CoGa4Sc2Zn (Amm2, #38)
functional: PBEsol+DMFT
calculated bandgap energy: 0.00 eV

C52H46S4 (P-1, #2)
functional: SCC-DFTB+LJ (tight binding)
calculated bandgap energy: 2.24 eV

B2 AuTi, at a pressure of 5 GPa
functional: HSEsol
calculated bandgap energy: 0.00 eV

HfS7SeSn3 (R3m, #160)
functional: SCAN
calculated bandgap energy: 0.96 eV

LaZnP (P63/mmc)
functional: GGA-PBEsol
calculated bandgap energy: 0.00 eV

CuSeTl (P63/mmc, #194)
functional: LDA
calculated bandgap energy: 0.00 eV
lab value: CuSeTl (P4/nmm): band gap 0.56 eV (polycrystal, doped, Arrhenius fit of Hall carrier density)

CdSe7Zn6 (R3m, #160), -0.75% isotropic strain within the (0001) plane
functional: DD-RSH-CAM
calculated bandgap energy: 2.20 eV

SeTe (C2/m, #12)
functional: r²SCAN+rVV10
calculated bandgap energy: 0.00 eV
lab value: Se0.5Te0.5 (alloy, P3121): optical gap 0.75 eV (approximate, nominal composition, optical absorption)

Be3Hg2Se3Te2 (Cm, #8)
functional: GLLB-SC
calculated bandgap energy: 1.08 eV

Hg4MgSe7Zn2 (Imm2, #44)
functional: PBEsol+D3
remark: doubtful: the gap is so narrow that the bands may be crossed or inverted
calculated bandgap energy: 0.02 eV

Ag4GeTe8TiZn2 (C2, #5)
functional: LC-ωPBE
calculated bandgap energy: 5.77 eV

Li3YAs2 (P-3m1)
functional: r²SCAN
calculated bandgap energy: 0.48 eV